DFT results

| Formula | Space group | System | measured | Theory | Theoretical band gap [eV] |
|---|---|---|---|---|---|
| IrPdNi2Ge2 | P4mm | - | - | DFT-HSE06 | 0.00 |
| hexagonal GaBNAs | P-6m2, #187 | - | - | HSE06+D3 | 0.56 |
| tetragonal LaIn₃ | I4/mmm, #139 | - | LaIn3 (Pm-3m): band gap = 0 eV (a metal, no gap) | DFT-HSE06 | 0.00 |
| In3AlP2As2 | Amm2 | +1.5% uniaxial strain along [001], other dimensions held | - | DD-r2SCANH | 1.36 |